DFT results

β-iron disilicide
functional: AM05
spin moment of Fe: 0.00 μB

Bi12TiO20 (I23)
functional: vdW-DF-cx
volume: 16 Å³/atom
observed: volume = 16.09 Å³/atom (293 K, diffraction)

Ni3Sn4 (C2/m)
functional: revPBE
bulk modulus: 92 GPa

calcite (calcium carbonate)
functional: revPBE+D3
lattice constant a: 5.042 Å
lattice constant c: 16.992 Å
observed: a = 4.99, c = 17.1 Å (calcite)